Calculated properties

At the LDA level, tetragonal WSi2 (space group I4/mmm) (-1.2% biaxial strain in the (001) plane) shows a density of states within about 0.2 eV of the Fermi level of 0.085 states/eV per atom, an energy relative to the unstrained cell of 7.105 meV/atom and a mean in-plane stress, positive in tension of -6.902 GPa.
According to CHGNet 0.3.0 (machine-learned potential), cubic BP (remark: without LO-TO splitting) has a highest zone-center phonon of 508 cm⁻¹. Measurements on it find a highest zone-centre phonon of 794 cm⁻¹ (zinc blende, 300 K, Raman scattering).
According to GGA-PBEsol, O3-type NaCrS2 (-3% biaxial strain in the (0001) plane, other dimensions held) (remark: without LO-TO splitting) has a highest zone-center phonon of 339 cm⁻¹.
At the GGA-PBEsol level, trigonal Mo2IrCo (space group P3m1) shows a magnetic moment of 0.15 μB per atom.
At the r²SCAN level, trigonal Pb3C2Ge (space group P3m1) (at 3 GPa) shows a density of states within about 0.4 eV of the Fermi level of 0.203 states/eV per atom.
According to r²SCAN, rhombohedral SbNiO3 (space group R3) has a magnetic moment of 0.00 μB per atom.
According to GGA-PBE, CsCl-type HfPd (remark: doubtful: the cell isn't fully relaxed) has a volume of 18.5 Å³ per atom.
According to GGA-PBEsol, tetragonal RbMnTe2 (space group I-4m2) has a volume of 33.1 Å³ per atom.
According to r²SCAN, orthorhombic AuAg2Bi2 (space group Cmce) (at 2 GPa) has a lattice constant a of 10.66 Å, a lattice constant b of 8.650 Å, a lattice constant c of 4.975 Å, a density of 12.03 g/cm³, a mean distance to the nearest neighbour of 2.897 Å and a shortest distance from Ag to its first shell of neighbours of 2.831 Å.
At the GGA-PBEsol level, tetragonal ordered Sc0.5In0.5N (space group P4/mmm) shows a shear modulus (Hill average) of 120.9 GPa, a Young's modulus (Hill average) of 300.3 GPa, an elastic constant C11 of 381.6 GPa, an elastic constant C12 of 83.38 GPa and an elastic constant C13 of 127.2 GPa.
According to LDA, HfNbO4 (space group P-4m2) (remark: doubtful: the average over energy may be far from the value at the Fermi level itself, and can even change the other way) has a density of states within about 0.2 eV of the Fermi level of 0.655 states/eV per atom.
According to PET-MAD-S 1.6 (machine-learned potential), rhombohedral Ga2Hf3C4P (space group R3m) has a volume of 12.8 Å³ per atom.
According to GGA-PBEsol, monoclinic La2Pd2ZnSn (space group Pc) has a lowest optical phonon at the zone centre (negative if imaginary) of 37.95 cm⁻¹.
At the GGA-PBE level, cubic HfSiO4 (space group F-43m) (-0.75% biaxial strain in the (001) plane) shows a lowest optical phonon at the zone centre (negative if imaginary) of 30.46 cm⁻¹, a mean electronic relative permittivity of 2.233, a long-wavelength refractive index (mean over directions) of 1.494 and a birefringence (extraordinary less ordinary index) of 0.010. Measurements on unstrained HfSiO4 (phase not stated) find an electronic permittivity of 3.8.
According to r²SCAN+D3(BJ), tetragonal Ca2H2ClBr (space group P4mm) has a formation energy of -1.73 eV per atom.
According to GGA-PBEsol, tetragonal ordered Na2S0.5Se0.5 (space group P4/mmm) (+1% biaxial strain in the (001) plane) has a lowest optical phonon at the zone centre (negative if imaginary) of 113.5 cm⁻¹.
At the r²SCAN level, Zr2PtNiSi4 (space group Pm) (remark: doubtful: it includes the strain energy of another functional's geometry) shows a formation energy of -0.67 eV per atom.
At the LDA level, YScO3 (space group P63/mmc) shows a theoretical smallest direct gap of 3.096 eV.
At the SevenNet-0 (machine-learned potential) level, MgZnO2 (space group P3m1) (+3% biaxial strain in the (0001) plane) shows a volume of 12.6 Å³ per atom.
According to GGA-PBEsol, hexagonal YSeH (space group P-6m2) (+2.4% uniaxial strain along [11-20], other dimensions held) (remark: without LO-TO splitting) has a highest zone-center phonon of 1090 cm⁻¹.
According to GGA-PBEsol, Ge5Si9 (space group R3m) has a lattice constant a of 3.899 Å, a lattice constant c of 66.77 Å, a density of 3.491 g/cm³, a mean distance to the nearest neighbour of 2.373 Å, a shortest distance from Ge to its first shell of neighbours of 2.390 Å and a longest distance from Ge to its first shell of neighbours of 2.449 Å.
At the GGA-PBE level, RuSi2 (space group Fm-3m) (on the lattice of CoSi2) shows a mean distance to the nearest neighbour of 2.320 Å and a mean distance from the Ru site to its 8 nearest neighbours of 2.320 Å.
At the rev-vdW-DF2 level, W4S7Se (space group P3m1) (-2% uniaxial strain along [11-20]) shows a theoretical band gap of 0.84 eV.
At the PET-OMat-S (machine-learned potential) level, monoclinic HfZr5N6 (space group P2/m) (+2.4% biaxial strain in the (001) plane) shows a volume of 12.4 Å³ per atom.
At the Tersoff (force field) level, monoclinic ordered Si0.5Ge0.5 (space group Cm) (-3% uniaxial strain along [100]) shows an energy relative to the unstrained cell of 8.454 meV/atom and a uniaxial stress, positive in tension of -4.155 GPa.
According to WC, tetragonal ordered MgS0.5Se0.5 (space group P4/mmm) (+1.5% uniaxial strain along [110]) has a theoretical band gap of 2.11 eV.
At the LDA level, trigonal Sn3S4Se2 (space group P-3m1) shows an electron effective mass of 0.32 electron masses.
According to GGA-PBE, monoclinic AgP2 (space group P21/c) (+4.5% shear strain between [001] and [010]) has an energy relative to the unstrained cell of 5.803 meV/atom and a shear stress of 2.118 GPa.
At the RPBE level, hexagonal AgIn (space group P-6m2) (+2.25% uniaxial strain along [11-20]) shows a lowest optical phonon at the zone centre (negative if imaginary) of 59.50 cm⁻¹.
According to PET-OMat-S (machine-learned potential), hexagonal ZrWC2 (space group P-6m2) (+2% biaxial strain in the (0001) plane) has a volume of 12.3 Å³ per atom.
According to HSE06@PBE, xenotime YPO4 (space group I41/amd) has a theoretical band gap of 7.99 eV. Measurements on it find an optical gap of 8.55 eV (powder, 7 K, exciton peak in VUV luminescence excitation spectrum).
According to PBE+D3(BJ), VPt3Se8 (space group P-3m1) has a magnetic moment of 0.14 μB per atom.